formula & symmetry & system & theory & result & expt. \\
\hline
cubic perovskite NbKO$_3$ & - & - & SCAN & bulk modulus 197 GPa & NbKO3 (orthorhombic, Amm2): bulk modulus = 143 GPa (300 K, isothermal, Murnaghan fit up to 12 GPa, X-ray diffraction under pressure) \\
vacancy-ordered double perovskite Rb$_2$TeBr$_6$ & - & - & DFT (PBEsol) & calculated band gap 1.8 eV & optical gap = 2.07 eV (powder, UV-visible absorption edge) \\
HoN & Fm$\bar{3}$m & - & RPBE & volume 15 Å³/atom & volume = 14.44 Å³/atom (diffraction) \\
diamond-cubic Ge & Fd-3m & on the r2SCAN structure & B3LYP & calculated band gap 0.8 eV & - \\
rutile MgF$_2$ & P4$_2$/mnm & - & r2SCAN+rVV10 & cohesive energy 5.07 eV per atom & cohesive energy = 352 kcal/mol, or 5.088 eV per atom \\
rock-salt PbSe & Fm-3m & on the r2SCAN+rVV10 structure & HISS & calculated band gap 0.9 eV & band gap = 0.27 eV (powder, diffuse reflectance) \\
rock-salt BaO & Fm$\bar{3}$m & - & r2SCAN0 & calculated least direct gap 4.23 eV & smallest direct gap = 3.98 eV (NaCl type, single crystal, 2 K, direct gap at X point) \\
monoclinic GeP & C2/m & - & LAK & lattice constant a 16.561 Å; lattice constant b 3.683 Å; lattice constant c 9.778 Å; cell angle β 106.74 degrees & a = 15.14, b = 3.638, c = 9.19 Å (on the paper's own axes) \\